Computed values

Calculations on monoclinic Ti5LiN6 (space group C2/m, #12) with r2SCAN yield a ρ_calc of 4.92 g/cm3, a ΔE vs. competing phases of -19 meV atom⁻¹, an atomisation energy per atom of 6.31 eV atom⁻¹ and a density of states at the Fermi level of 0.32 per eV per atom.

With phonons alone in r2SCAN, at 300 K, we obtain for tetragonal Rh2BaGeAs (space group I4mm, #107) an electron λ_mfp (300 K, r2SCAN) of 5.9 nm.

With r2SCAN+rVV10, we obtain for tetragonal AgCsTe (space group P4/nmm, #129) (remark: without LO-TO splitting) a top zone-centre optical mode of 111 cm⁻¹.

With r2SCAN+rVV10, we obtain for monoclinic Na9K10Cl19 (space group C2/m, #12) (remark: without LO-TO splitting) a top zone-centre optical mode of 221 cm⁻¹.

With r2SCAN, we obtain for hexagonal BaZnBO3F (space group P-6, #174) a static dielectric constant of 9.8.

Calculations on cubic Yb3SbN (space group Pm-3m, #221) with r2SCAN+rVV10 yield a ρ_calc of 10.24 g/cm3, a ΔE vs. competing phases of -21 meV atom⁻¹, an atomisation energy per atom of 4.24 eV atom⁻¹ and a density of states at the Fermi level of 0.83 per eV per atom.

With r2SCAN, we obtain for hexagonal BaGe2 (space group P6/mmm, #191) a cell volume per atom of 28.4 Å^3/atom. As measured, BaGe2 (I41/amd) has a volume of 27.76 Å³/atom (diffraction).

Calculations on tetragonal GaLi4Ge3 (space group P4/mmm, #123) with PBEsol with the coupling to phonons yield a linear specific heat coefficient of 8.87 mJ/(mol K²).

Calculations on TlPbSCl (space group P-1) with HSE06 yield a calculated smallest direct band-gap energy E_g,dir of 1.92 eV.

With r2SCAN+rVV10, at 0 K, by one route, we obtain for orthorhombic SnPbF4 (space group Aem2, #39) a spontaneous polarisation of 25.6 μC cm⁻².

Calculations on orthorhombic NbTl3O4 (space group Imm2, #44) with HSE06 yield a calculated E_gap of 3.57 eV.

Calculations on tetragonal AlAg2BS4 (space group I-4, #82) with r2SCAN yield a static dielectric constant of 8.5.

Calculations on monoclinic Te3Cl2 (space group P21/c, #14) with r2SCAN+rVV10 yield a cell volume per atom of 30.9 Å^3/atom. As measured, it has a volume of 30.26 Å³/atom (diffraction).

With r2SCAN, we obtain for tetragonal GaNi5P (space group P4/mmm, #123) a ρ_calc of 8.31 g/cm3, a ΔE vs. competing phases of -39 meV atom⁻¹, an atomisation energy per atom of 4.66 eV atom⁻¹ and a density of states at the Fermi level of 0.14 per eV per atom.

Calculations on SrLaPt2Sb2 (space group P-3m1) with r2SCAN yield an intrinsic (phonon-limited) resistivity along the easy transport direction at room temperature of 18.39 μΩ cm, an electrical resistivity anisotropy ratio (max/min) of 100.25, a ρ_ph(77 K) from Ziman's formula with r2SCAN of 5.78 μΩ cm, a temperature coefficient of resistivity (TCR) due to electron-phonon scattering at room temperature, calculated with r2SCAN of 0.345 % per K, a r2SCAN Drude scattering time τ at room temperature of 14.5 fs and a r2SCAN plasma frequency of 3.51 eV.

Calculations on trigonal Al2CaGe2 (space group P-3m1, #164) with r2SCAN yield a formation energy from the elements of -0.48 eV atom⁻¹.